DFT results

HSE predicts that luzonite-type Ga3InN4 (temperature: 300) has a lattice contribution to the thermal conductivity at 300 K, maximum over all directions (Boltzmann transport, HSE06) of 95.98 W/m-K, a κL,avg (300 K, isotopically pure, BTE, HSE06) of 108.65 W/m-K, a fraction of the scattering of heat-carrying phonons arising from four-phonon (4ph) processes in an HSE06 Boltzmann transport calculation at 300 K of 4.0 %, a thermal-conductivity-weighted median phonon mean free path at 300 K from HSE06 BTE calculations of 252.8 nm, a lattice contribution to the a-axis thermal conductivity at 300 K (HSE06 + BTE) of 95.98 W/m-K and a b-axis lattice thermal conductivity at 300 K (HSE06, phonon BTE) of 95.98 W/m-K. In experiments on In0.25Ga0.75N (alloy, P63mc), the thermal conductivity is 2.8 W/(m K) (film, 608 nm, 295 K, time-domain thermoreflectance).

HSE predicts that rhombohedral scandium tantalum sulfide ScTa3S6 in No. 155 (temperature: 300) has a lattice contribution to the thermal conductivity at 300 K, maximum over all directions (Boltzmann transport, HSE06) of 37.45 W/m-K, a κL,avg (300 K, isotopically pure, BTE, HSE06) of 29.25 W/m-K, a fraction of the scattering of heat-carrying phonons arising from four-phonon (4ph) processes in an HSE06 Boltzmann transport calculation at 300 K of 3.0 %, a thermal-conductivity-weighted median phonon mean free path at 300 K from HSE06 BTE calculations of 148.4 nm, a lattice contribution to the a-axis thermal conductivity at 300 K (HSE06 + BTE) of 37.45 W/m-K and a b-axis lattice thermal conductivity at 300 K (HSE06, phonon BTE) of 37.45 W/m-K.

HSE predicts that monoclinic iron platinum antimonide FePtSb6 in No. 12 (temperature: 300, grain: 50) (remark: k-mesh untested) has a lattice contribution to the thermal conductivity at 300 K, maximum over all directions (Boltzmann transport, HSE06) of 14.62 W/m-K, a κL,avg (300 K, isotopically pure, BTE, HSE06) of 13.85 W/m-K, a lattice contribution to the a-axis thermal conductivity at 300 K (HSE06 + BTE) of 13.42 W/m-K, a b-axis lattice thermal conductivity at 300 K (HSE06, phonon BTE) of 13.13 W/m-K and a HSE06 lattice thermal conductivity κ_lat in the c direction at 300 K from the phonon Boltzmann equation of 14.60 W/m-K.

HSE predicts that monoclinic AsGeMo in No. 8 (temperature: 300) has a lattice contribution to the thermal conductivity at 300 K, maximum over all directions (Boltzmann transport, HSE06) of 22.92 W/m-K, a κL,avg (300 K, isotopically pure, BTE, HSE06) of 23.78 W/m-K, a fraction of the scattering of heat-carrying phonons arising from four-phonon (4ph) processes in an HSE06 Boltzmann transport calculation at 300 K of 2.9 %, a thermal-conductivity-weighted median phonon mean free path at 300 K from HSE06 BTE calculations of 72.7 nm, a lattice contribution to the a-axis thermal conductivity at 300 K (HSE06 + BTE) of 22.24 W/m-K and a b-axis lattice thermal conductivity at 300 K (HSE06, phonon BTE) of 22.92 W/m-K.

HSE gives trigonal cobalt chromium oxide Co4Cr2O9 in No. 165 (temperature: 300) (remark: without scattering by spins) a lattice contribution to the thermal conductivity at 300 K, maximum over all directions (Boltzmann transport, HSE06) of 63.67 W/m-K, a κL,avg (300 K, isotopically pure, BTE, HSE06) of 63.63 W/m-K, a lattice contribution to the a-axis thermal conductivity at 300 K (HSE06 + BTE) of 61.62 W/m-K, a b-axis lattice thermal conductivity at 300 K (HSE06, phonon BTE) of 61.62 W/m-K and a HSE06 lattice thermal conductivity κ_lat in the c direction at 300 K from the phonon Boltzmann equation of 63.67 W/m-K.

HSE gives tetragonal zinc aluminum tantalum nitride Zn2AlTaN4 in No. 82 (temperature: 300) a lattice contribution to the thermal conductivity at 300 K, maximum over all directions (Boltzmann transport, HSE06) of 45.13 W/m-K, a κL,avg (300 K, isotopically pure, BTE, HSE06) of 45.86 W/m-K, a fraction of the scattering of heat-carrying phonons arising from four-phonon (4ph) processes in an HSE06 Boltzmann transport calculation at 300 K of 5.0 %, a thermal-conductivity-weighted median phonon mean free path at 300 K from HSE06 BTE calculations of 234.8 nm, a lattice contribution to the a-axis thermal conductivity at 300 K (HSE06 + BTE) of 44.04 W/m-K and a b-axis lattice thermal conductivity at 300 K (HSE06, phonon BTE) of 44.04 W/m-K.

HSE gives orthorhombic AlAsMgSe in No. 25 (temperature: 300) a lattice contribution to the thermal conductivity at 300 K, maximum over all directions (Boltzmann transport, HSE06) of 23.19 W/m-K, a κL,avg (300 K, isotopically pure, BTE, HSE06) of 18.01 W/m-K, a fraction of the scattering of heat-carrying phonons arising from four-phonon (4ph) processes in an HSE06 Boltzmann transport calculation at 300 K of 13.6 %, a thermal-conductivity-weighted median phonon mean free path at 300 K from HSE06 BTE calculations of 125.6 nm, a lattice contribution to the a-axis thermal conductivity at 300 K (HSE06 + BTE) of 23.19 W/m-K and a b-axis lattice thermal conductivity at 300 K (HSE06, phonon BTE) of 12.42 W/m-K.

HSE predicts that SrHfO3 in Pnma has a lattice contribution to the thermal conductivity at 300 K, maximum over all directions (Boltzmann transport, HSE06) of 4.48 W/m-K.

HSE gives monoclinic As2BiCs4KSi in No. 11 (temperature: 300) a lattice contribution to the thermal conductivity at 300 K, maximum over all directions (Boltzmann transport, HSE06) of 0.26 W/m-K, a κL,avg (300 K, isotopically pure, BTE, HSE06) of 0.20 W/m-K, a fraction of the scattering of heat-carrying phonons arising from four-phonon (4ph) processes in an HSE06 Boltzmann transport calculation at 300 K of 25.3 %, a thermal-conductivity-weighted median phonon mean free path at 300 K from HSE06 BTE calculations of 4.4 nm, a lattice contribution to the a-axis thermal conductivity at 300 K (HSE06 + BTE) of 0.14 W/m-K and a b-axis lattice thermal conductivity at 300 K (HSE06, phonon BTE) of 0.26 W/m-K.

HSE predicts that zircon-type O4VY (temperature: 300) has a lattice contribution to the thermal conductivity at 300 K, maximum over all directions (Boltzmann transport, HSE06) of 11.39 W/m-K, a κL,avg (300 K, isotopically pure, BTE, HSE06) of 8.91 W/m-K, a fraction of the scattering of heat-carrying phonons arising from four-phonon (4ph) processes in an HSE06 Boltzmann transport calculation at 300 K of 7.4 %, a thermal-conductivity-weighted median phonon mean free path at 300 K from HSE06 BTE calculations of 22.1 nm, a lattice contribution to the a-axis thermal conductivity at 300 K (HSE06 + BTE) of 7.65 W/m-K and a b-axis lattice thermal conductivity at 300 K (HSE06, phonon BTE) of 7.65 W/m-K. In experiments on it, the thermal conductivity is 8.9 W/(m K) (in the basal plane, 295 K, quasi-one-dimensional flash method).

HSE gives tetragonal BBe2CuS4 in No. 121 (temperature: 300) a lattice contribution to the thermal conductivity at 300 K, maximum over all directions (Boltzmann transport, HSE06) of 22.31 W/m-K, a κL,avg (300 K, isotopically pure, BTE, HSE06) of 21.66 W/m-K, a fraction of the scattering of heat-carrying phonons arising from four-phonon (4ph) processes in an HSE06 Boltzmann transport calculation at 300 K of 6.0 %, a thermal-conductivity-weighted median phonon mean free path at 300 K from HSE06 BTE calculations of 202.4 nm, a lattice contribution to the a-axis thermal conductivity at 300 K (HSE06 + BTE) of 20.72 W/m-K and a b-axis lattice thermal conductivity at 300 K (HSE06, phonon BTE) of 20.72 W/m-K.

HSE gives tetragonal Be2GeN4Si in No. 82 (temperature: 300) a lattice contribution to the thermal conductivity at 300 K, maximum over all directions (Boltzmann transport, HSE06) of 113.39 W/m-K, a κL,avg (300 K, isotopically pure, BTE, HSE06) of 117.63 W/m-K, a fraction of the scattering of heat-carrying phonons arising from four-phonon (4ph) processes in an HSE06 Boltzmann transport calculation at 300 K of 1.2 %, a thermal-conductivity-weighted median phonon mean free path at 300 K from HSE06 BTE calculations of 262.0 nm, a lattice contribution to the a-axis thermal conductivity at 300 K (HSE06 + BTE) of 94.39 W/m-K and a b-axis lattice thermal conductivity at 300 K (HSE06, phonon BTE) of 94.39 W/m-K.

HSE gives rhombohedral Cd2SSe in No. 160 (temperature: 300) a lattice contribution to the thermal conductivity at 300 K, maximum over all directions (Boltzmann transport, HSE06) of 10.59 W/m-K, a κL,avg (300 K, isotopically pure, BTE, HSE06) of 10.82 W/m-K, a fraction of the scattering of heat-carrying phonons arising from four-phonon (4ph) processes in an HSE06 Boltzmann transport calculation at 300 K of 33.3 %, a thermal-conductivity-weighted median phonon mean free path at 300 K from HSE06 BTE calculations of 282.3 nm, a lattice contribution to the a-axis thermal conductivity at 300 K (HSE06 + BTE) of 10.51 W/m-K and a b-axis lattice thermal conductivity at 300 K (HSE06, phonon BTE) of 10.51 W/m-K.

HSE predicts that tetragonal O6SnTeZn in No. 102 (temperature: 300) has a lattice contribution to the thermal conductivity at 300 K, maximum over all directions (Boltzmann transport, HSE06) of 14.47 W/m-K, a κL,avg (300 K, isotopically pure, BTE, HSE06) of 14.93 W/m-K, a fraction of the scattering of heat-carrying phonons arising from four-phonon (4ph) processes in an HSE06 Boltzmann transport calculation at 300 K of 5.6 %, a thermal-conductivity-weighted median phonon mean free path at 300 K from HSE06 BTE calculations of 59.6 nm, a lattice contribution to the a-axis thermal conductivity at 300 K (HSE06 + BTE) of 14.47 W/m-K and a b-axis lattice thermal conductivity at 300 K (HSE06, phonon BTE) of 14.47 W/m-K.

HSE predicts that rhombohedral AgNaO8Sc2Zn4 in No. 166 (temperature: 300) has a lattice contribution to the thermal conductivity at 300 K, maximum over all directions (Boltzmann transport, HSE06) of 17.12 W/m-K, a κL,avg (300 K, isotopically pure, BTE, HSE06) of 13.70 W/m-K, a fraction of the scattering of heat-carrying phonons arising from four-phonon (4ph) processes in an HSE06 Boltzmann transport calculation at 300 K of 8.8 %, a thermal-conductivity-weighted median phonon mean free path at 300 K from HSE06 BTE calculations of 29.6 nm, a lattice contribution to the a-axis thermal conductivity at 300 K (HSE06 + BTE) of 17.12 W/m-K and a b-axis lattice thermal conductivity at 300 K (HSE06, phonon BTE) of 17.12 W/m-K.

HSE gives monoclinic copper silver phosphide Cu3AgP8 in No. 7 a lattice contribution to the thermal conductivity at 300 K, maximum over all directions (Boltzmann transport, HSE06) of 0.94 W/m-K.